PBEsol run on stishovite (SiO2) (space group P4_2/mnm) finished: average volume per atom = 7.8 Å³/atom; vs measured: volume = 7.75 Å³/atom (diffraction)
RPBE run on gamma-TiAl (space group P4/mmm) finished: average volume per atom = 16.6 Å³/atom
LDA run on Nowotny–Juza LiZnAs finished: average volume per atom = 16.3 Å³/atom
LDA run on LiGa3 (space group Pm-3m) finished: average volume per atom = 15.2 Å³/atom
PBEsol run on NaScSe2 (space group R-3m) finished: average volume per atom = 22.5 Å³/atom
PET-OMAD-S (machine-learned potential) run on InGaN2 (space group R3m), uniaxially strained by -0.5% along [0001] finished: average volume per atom = 13.4 Å³/atom
PBEsol run on K2PdC2 (space group P-3m1), uniaxially strained by +1% along [0001] finished: average volume per atom = 23.6 Å³/atom
PBE run on TiNbGe (space group P3m1) finished: average volume per atom = 17.5 Å³/atom
EAM (force field) run on γ-TiCu, at 4.5 GPa finished: average volume per atom = 14.3 Å³/atom; vs measured: TiCu (P4/nmm) at ambient pressure: volume = 14.22 Å³/atom (diffraction)
PBE run on CuAu-ordered GaInSb2 (space group P-4m2) finished: average volume per atom = 33.0 Å³/atom
PBEsol run on VZrTiN3 (space group I4mm) finished: average volume per atom = 10.0 Å³/atom
PBEsol run on Hf3WAl2C2 (space group P3m1) finished: average volume per atom = 15.3 Å³/atom